When bismuth telluroiodide (BiTeI) (P3m1) is calculated with vdW-DF-cx (remark: without LO-TO splitting), the highest zone-center phonon is 151 cm⁻¹. Experimentally, BiTeI (P3m1) has a highest zone-centre phonon of 150 cm⁻¹ (trigonal layered ambient-pressure phase, single crystal, polarised Raman spectroscopy).
When rock salt lithium fluoride is calculated with r2SCAN+D3, the TO phonon at Γ is 339 cm⁻¹. Experimentally, LiF (Fm-3m) has a zone-centre TO phonon of 307 cm⁻¹ (cubic).
We ran revPBE+D3 on rock salt sodium chloride (Fm3̄m) and found that its highest phonon at Γ with LO-TO splitting is 267 cm⁻¹ and its LO phonon at Γ is 267 cm⁻¹. As measured, it has a zone-centre LO phonon of 267 cm⁻¹ (infrared optical spectra).
When defect chalcopyrite ZnGa2S4 (I-4) is calculated with optB88-vdW, the lattice constant a is 5.324 Å and the lattice constant c is 10.457 Å. In the lab, ZnGa2S4 (I-4) shows a = 5.274, c = 10.44 Å (defect chalcopyrite, 298 K, structure assignment uncertain).